- LaSI [Pbca, no. 61]: an estimate of Ce³⁺'s light (PBEsol ΔSCF and a learned potential's force constants, scaled to measurement) est. Ce(III) 5d-to-4f transition energy in emission 3.06 eV
- Ta2WO8 [Cmmm]: DFT (r2SCAN) E_form -2.79 eV atom⁻¹
- NaOH·H2O [Pbca]: DFT (r2SCAN) magnetic moment 0.00 μB per atom
- Zr3Co4Si4 [Immm, no. 71]: DFT (r2SCAN) maximum local magnetic moment 0.99 Bohr magnetons, μ0M 0.00 T, unsigned degree of spin polarisation at EF 0.00 %, energetic preference for ferromagnetism over the lowest-lying alternative ordering -20 meV per magnetic atom
- MgV2O6 [C2/m, no. 12]: DFT (r2SCAN) G 24 GPa, Young's modulus (Y) 61 GPa
- ordered CdTe0.75Se0.25 [I-42m, no. 121]: hybrid DFT (HSE06) calculated direct gap Eg^dir 1.43 eV, calculated fundamental gap including spin–orbit effects 1.17 eV
- CmGe26Si26P [R3m]: DFT (r2SCAN) volume per atom 21.6 Å^3/atom
- AgCuTh2N2Se2 [Pccm]: hybrid DFT (HSE06) volume per atom 19.1 Å^3/atom
- Gd25Rh53 [P-3m1, no. 164]: DFT (r2SCAN) (remark: the magnetic order is undecided) magnetic moment 2.25 μB per atom
- Sc10Zr5Ru10Ag9Si [I4]: DFT (r2SCAN) bulk elastic modulus 130 GPa
- Y6SiTe7 [P-1, no. 2]: DFT (r2SCAN) meta-GGA (r2SCAN) adsorption energy for *H 0.12 eV
- Cd3Ga2S6 [Fdd2, no. 43]: hybrid DFT (HSE06) calculated bandgap 2.57 eV
- C14 MoBe2 [P63/mmc]: r2SCAN, from the Fermi surface average plasma frequency 3.79 eV
- GaGe2Bi [I-42d, no. 122]: HSE06 with spin-orbit coupling calculated bandgap 0.00 eV
- TiVO4 [C2221, no. 20]: r2SCAN+U E_form -2.85 eV atom⁻¹
- La3BSb [Pm-3m, no. 221]: DFT (r2SCAN) magnetic moment 0.00 μB per atom
- ScAl7O12 [R3, no. 146]: DFT (r2SCAN) volume per atom 8.9 Å^3/atom
- KHg2I [Cmcm, no. 63]: HSE06 with spin-orbit coupling calculated bandgap 0.49 eV
- Ba24Rh(BO3)8P7(10-11) slab [P-3m1, no. 164]: DFT (r2SCAN) (remark: may be polar) surface energy 0.90 J m⁻²
- Bi(TeO3)Cl [Pnma, no. 62]: hybrid DFT (HSE06) calculated direct gap Eg^dir 4.84 eV
- Te6S3O20 [Pmn21, no. 31]: r2SCAN+D4 E_form -1.20 eV atom⁻¹
- HfNi4Ag [F-43m, no. 216]: DFT (r2SCAN) E_form -0.32 eV atom⁻¹
- LiAgSiS3 [Cc], P on S's site: r2SCAN, against HSE06's band edges donor ionization energy ΔED from the conduction band edge 2.99 eV, acceptor transition level of the dopant relative to the valence-band maximum 1.21 eV, depth ΔE of the deepest defect level from the closer of Ec and Ev 1.21 eV
- Ta2CoAu [P4/nmm], (001) surface: DFT (r2SCAN) work function φ 4.39 eV